TiTaMo2 (space group P4/mmm), on the lattice of TiTaRu2
functional: PET-OMat-S (machine-learned potential)
remark: without LO-TO splitting
highest optical phonon frequency at Γ: 306 cm-1

vanadium(IV) sulfide (VS$_2$), 2D form, using the TaS$_2$ cell parameters
functional: DFT (PBEsol)
remark: without LO-TO splitting
highest optical phonon frequency at Γ: 372 cm-1

tetragonal ZrTiN$_2$ (space group P4/mmm, tetragonal), under 3 GPa
functional: DFT (PBE)
remark: without LO-TO splitting
highest optical phonon frequency at Γ: 561 cm-1

trigonal Ga$_2$BAs$_3$ (space group P3m1, trigonal), (0001) in-plane biaxial strain of -1%
functional: r2SCAN meta-GGA
remark: without LO-TO splitting
highest optical phonon frequency at Γ: 645 cm-1

Mg4PBr5 (space group P-62m), on the lattice of Mg4PCl5
functional: PET-OMAD-S (machine-learned potential)
remark: without LO-TO splitting
highest optical phonon frequency at Γ: 434 cm-1

orthorhombic Pt$_3$Cu (space group Pmmm, orthorhombic)
functional: MEAM (force field)
remark: without LO-TO splitting
highest optical phonon frequency at Γ: 186 cm-1

Mo2SeTe3 (space group P3m1), +2% uniaxial strain along [11-20]
functional: PET-MAD-S 1.6+D3(BJ) (machine-learned potential)
remark: without LO-TO splitting
highest optical phonon frequency at Γ: 311 cm-1

trigonal CdHgZn$_2$S$_4$ (space group P3m1, trigonal), (0001) in-plane biaxial strain of -1.2%
functional: DFT (PBEsol)
remark: without LO-TO splitting
highest optical phonon frequency at Γ: 339 cm-1

orthorhombic BC$_2$N (space group Pmm2, orthorhombic), under biaxial strain of -2.25% in the (100) plane, other dimensions fixed
functional: DFT (PBE)
remark: without LO-TO splitting
highest optical phonon frequency at Γ: 1286 cm-1

monoclinic Ge$_3$Si$_3$N$_8$ (space group C2, monoclinic), uniaxial strain ε = +2.4% along [001]
functional: DFT (PBEsol)
remark: without LO-TO splitting
highest optical phonon frequency at Γ: 900 cm-1

trigonal GaBP$_2$ (space group P3m1, trigonal)
functional: PET-OMat-S (machine-learned potential)
remark: without LO-TO splitting
highest optical phonon frequency at Γ: 684 cm-1

tetragonal CoNiAl$_2$ (space group P4/mmm, tetragonal)
functional: DFT (PBEsol)
remark: without LO-TO splitting
highest optical phonon frequency at Γ: 387 cm-1

RuCuAl2 (space group P4/mmm), -3% biaxial strain in the (100) plane
functional: PET-OMat-S (machine-learned potential)
remark: without LO-TO splitting
highest optical phonon frequency at Γ: 447 cm-1

orthorhombic FeAsCl (space group Pmn2$_1$, orthorhombic)
functional: DFT (PBE)
remark: without LO-TO splitting
highest optical phonon frequency at Γ: 366 cm-1

wurtzite AlN (space group P63mc), +0.75% biaxial strain in the (0001) plane
functional: r²SCAN+D3(BJ)
remark: without LO-TO splitting
highest optical phonon frequency at Γ: 741 cm-1
experimental value: AlN (F-43m): highest zone-centre phonon = 646 cm⁻¹ (film, infrared spectroscopic ellipsometry)

rhombohedral Al$_2$AsSb (space group R3m, rhombohedral), (11$\bar{2}$0) in-plane biaxial strain of +2%
functional: DFT (PBE)
remark: without LO-TO splitting
highest optical phonon frequency at Γ: 332 cm-1